Simulation summary

Task: estimate the EAM (force field) result for CoCuAl5 (R3m, No. 160) (remark: doubtful: it relaxed to a cell whose proportions differ from the given one's by over 8%; without LO-TO splitting).
Answer: highest phonon wavenumber at q = 0 (without LO–TO splitting) 302 1/cm

Q: What does PET-OMat-S (machine-learned potential) give for Au2Ag12In5 (C2/m, No. 12) (remark: without LO-TO splitting)?
A: The highest phonon wavenumber at q = 0 (without LO–TO splitting) is 157 1/cm.

Q: What does PET-OMat-S (machine-learned potential) give for ordered PbSe0.8Te0.2 (Immm, No. 71) (remark: without LO-TO splitting)?
A: The highest phonon wavenumber at q = 0 (without LO–TO splitting) is 136 1/cm.

Task: estimate the PET-MAD-S 1.6 (machine-learned potential) result for Ta4Ru (I4/m, No. 87) (remark: without LO-TO splitting).
Answer: highest phonon wavenumber at q = 0 (without LO–TO splitting) 183 1/cm

Task: estimate the DFT-PBEsol result for Cs2OsCl5Br (I4mm, No. 107) (remark: without LO-TO splitting).
Answer: highest phonon wavenumber at q = 0 (without LO–TO splitting) 336 1/cm

Task: estimate the PET-OMat-S (machine-learned potential) result for In2TeS4 (I4/m, No. 87) (remark: without LO-TO splitting).
Answer: highest phonon wavenumber at q = 0 (without LO–TO splitting) 333 1/cm

Task: estimate the DFT-PBEsol result for NbMoCo4 (P-3m1, No. 164) (remark: without LO-TO splitting).
Answer: highest phonon wavenumber at q = 0 (without LO–TO splitting) 398 1/cm

Task: estimate the DFT-PBEsol result for MgHfZrAg (P4mm, No. 99) (remark: without LO-TO splitting).
Answer: highest phonon wavenumber at q = 0 (without LO–TO splitting) 229 1/cm

Task: estimate the SevenNet-l3i5 (machine-learned potential) result for Au6Ag5Sn (C2/m, No. 12) (remark: without LO-TO splitting).
Answer: highest phonon wavenumber at q = 0 (without LO–TO splitting) 150 1/cm

Task: estimate the DFT-PBEsol result for TaPd5Al4 (P4/mmm, No. 123) (remark: without LO-TO splitting).
Answer: highest phonon wavenumber at q = 0 (without LO–TO splitting) 326 1/cm

Q: What does EAM (force field) give for Ti2TaAl9 (C2/m, No. 12) (remark: without LO-TO splitting)?
A: The highest phonon wavenumber at q = 0 (without LO–TO splitting) is 293 1/cm.

Q: What does DFT-PBEsol give for Ag3Zn3Al2 (C2/m, No. 12) (remark: without LO-TO splitting)?
A: The highest phonon wavenumber at q = 0 (without LO–TO splitting) is 263 1/cm.

Q: What does DFT-PBEsol give for CaMg4Pd2 (P42/mnm) (remark: without LO-TO splitting)?
A: The highest phonon wavenumber at q = 0 (without LO–TO splitting) is 332 1/cm.

Q: What does DFT-PBEsol give for TiZn6 (R-3m, No. 166) (remark: without LO-TO splitting)?
A: The highest phonon wavenumber at q = 0 (without LO–TO splitting) is 262 1/cm.

Q: What does DFT-PBEsol give for CrMn2Ni (P4/mmm) (remark: doubtful; without LO-TO splitting)?
A: The highest phonon wavenumber at q = 0 (without LO–TO splitting) is 292 1/cm.

Task: estimate the AM05 result for Ba4CaZn (P4/mmm, No. 123) (remark: without LO-TO splitting).
Answer: highest phonon wavenumber at q = 0 (without LO–TO splitting) 129 1/cm

Task: estimate the DFT-PBEsol result for CsPSSe2 (Immm, No. 71) (remark: without LO-TO splitting).
Answer: highest phonon wavenumber at q = 0 (without LO–TO splitting) 509 1/cm

Q: What does DFT-PBEsol give for CrSi2 (Fddd) (remark: without LO-TO splitting)?
A: The highest phonon wavenumber at q = 0 (without LO–TO splitting) is 506 1/cm.
In the lab, CrSi2 (P6222) shows a highest zone-centre phonon of 456 cm⁻¹ (the highest Raman-active mode, at 295 K, by Raman spectroscopy, on a single crystal).

Q: What does SevenNet-l3i5+D3(BJ) (machine-learned potential) give for PdAg2F5 (C2/c, No. 15) (remark: without LO-TO splitting)?
A: The highest phonon wavenumber at q = 0 (without LO–TO splitting) is 443 1/cm.

Q: What does rVV10 give for TaSn3S6Se2 (Pm, No. 6) (remark: without LO-TO splitting)?
A: The highest phonon wavenumber at q = 0 (without LO–TO splitting) is 332 1/cm.

Task: estimate the PET-OMat-S (machine-learned potential) result for Zr3Ga7 (C2/m, No. 12) (remark: without LO-TO splitting).
Answer: highest phonon wavenumber at q = 0 (without LO–TO splitting) 230 1/cm

Q: What does PET-MAD-S 1.6 (machine-learned potential) give for Pd8SnSb2 (C2/m, No. 12) (remark: without LO-TO splitting)?
A: The highest phonon wavenumber at q = 0 (without LO–TO splitting) is 205 1/cm.

Task: estimate the DFT (LDA) result for Cs2PdS2 (Immm, No. 71) (remark: without LO-TO splitting).
Answer: highest phonon wavenumber at q = 0 (without LO–TO splitting) 329 1/cm

Q: What does DFT-PBEsol give for BaAu2GaGe (P4/nmm, No. 129) (remark: without LO-TO splitting)?
A: The highest phonon wavenumber at q = 0 (without LO–TO splitting) is 174 1/cm.